First-principles data

As measured, ZnCO3 (R-3c) at ambient pressure has a highest zone-centre phonon of 1408 cm⁻¹ (powder, Raman). With PET-OMAD-S (machine-learned potential), we obtain for calcite-type ZnCO3 (at 10 GPa) (remark: without LO-TO splitting) a highest zone-center phonon of 1437 cm⁻¹.